DFT results

| Compound | Symmetry | System | Functional | V/N [Å³ per atom] | lab value |
|---|---|---|---|---|---|
| NaAcS2 | I41/amd | - | r2SCAN+rVV10 | 27.2 | - |
| CaGeI4 | C2/m | - | r2SCAN+rVV10 | 37.9 | - |
| CeFe4As12 | Im-3 | - | r²SCAN | 16.6 | - |
| Cs3OBr | P63/mmc | - | r2SCAN+rVV10 | 36.0 | - |
| ZnMnPN3 | Cc | - | r2SCAN+rVV10 | 10.7 | - |
| Cs2RbAg3Sb2 | R-3m | - | r²SCAN | 37.0 | - |
| Hg | P63/mmc | NM calculation | r²SCAN | 28.1 | Hg (P21/c): volume 45.13 Å³/atom (diffraction) |
| Ca2HfGeO6 | P21/c | - | PBE | 11.9 | - |
| RbP3O8 | P1 | - | r²SCAN | 18.7 | - |
| NaPO2F2 | P-421m | - | rev-vdW-DF2 | 16.3 | - |
| Be3H4Cl2 | P1 | - | HSE06 | 13.0 | - |
| CsTlTe3 | P21/c | - | r2SCAN+rVV10 | 42.0 | - |
| BaHgZn | Pnma | - | r²SCAN | 28.4 | - |
| NaBa2O | Cmme | - | PBE | 44.5 | - |
| CuAuS | Fddd | - | r²SCAN | 17.6 | - |
| C3PN3 | R3m | - | r2SCAN+D4 | 23.2 | - |
| BaCu2As4 | I4/mmm | - | r2SCAN+rVV10 | 22.3 | - |
| AgTaS3 | Pnma | - | r²SCAN | 23.5 | AgTaS3 (Cmc21): volume 18.39 Å³/atom (diffraction) |
| VNiP | Pnma | - | r²SCAN | 11.7 | - |
| ErB3O6 | R3 | - | PBE | 8.2 | - |
| Eu2HfO4 | P21/c | - | PBE | 15.3 | - |
| CsMgScF6 | Imma | - | r²SCAN | 16.4 | - |
| Na2Li3CuO4 | C2/m | - | r²SCAN | 10.9 | - |
| NaVWCl6 | P312 | - | r2SCAN+U | 24.0 | - |
| Na2SiO3 | Cmc21 | NM calculation | HSE06 | 12.9 | Na2SiO3 (Cmc21): volume 12.58 Å³/atom (diffraction) |
| RbTaMoO6 | Ima2 | - | r²SCAN | 15.9 | - |
| CaSb2O4 | I4/mmm | - | r2SCAN+rVV10 | 15.2 | - |
| Mn2O(PO4) | C2/c | - | r²SCAN | 11.4 | - |
| BaZnF4 | I41/a | - | r²SCAN | 16.6 | BaZnF4 (Cmc21): volume 14.87 Å³/atom (200 K, diffraction) |
| Li2CrTcO4 | Cm | - | r2SCAN+rVV10 | 8.9 | - |
| Li3IrO4 | P-1 | - | r²SCAN | 9.0 | - |
| Ta3Ni3BeB2 | P-62m | - | r²SCAN | 11.2 | - |